When Ti3CuRh2 in #123 is calculated with GGA-PBEsol, the mean density of states in a window of roughly ±0.2 eV centred on E_F is 1.108 states/eV per atom.

We ran GGA-PBEsol on BaAg2S2 in P-3m1 and found that its ΔE_f is -0.92 eV per atom.

We ran GGA-PBEsol on Mg2AuIn in Fm-3m and found that its average volume per atom is 19.4 Å^3/atom.

We ran r²SCAN on SrCa5P3At3 in #8 (6 GPa) (remark: without LO-TO splitting) and found that its top zone-centre optical mode is 310 cm-1.

We ran PET-OMat-S (machine-learned potential) on ZrAuGa2 in P4/mmm and found that its Hill-averaged shear modulus G_H is 45.65 GPa, its VRH-averaged elastic modulus E is 119.9 GPa, its C11 is 151.0 GPa, its C12 is 95.11 GPa, its C13 is 75.29 GPa and its C33 is 168.8 GPa.

When CaLaAu2As2 in #164 is calculated with SevenNet-0 (machine-learned potential) (remark: without LO-TO splitting), the top zone-centre optical mode is 152 cm-1.

When WVN in #12 is calculated with r2SCAN+SOC, the ΔE_f is -0.53 eV per atom.

We ran GGA-PBEsol on rutile SnO2 (+1.5% isotropic strain within the (100) plane) and found that its average volume per atom is 12.3 Å^3/atom. Experiment gives unstrained SnO2 (P42/mnm) a volume of 11.91 Å³/atom (diffraction).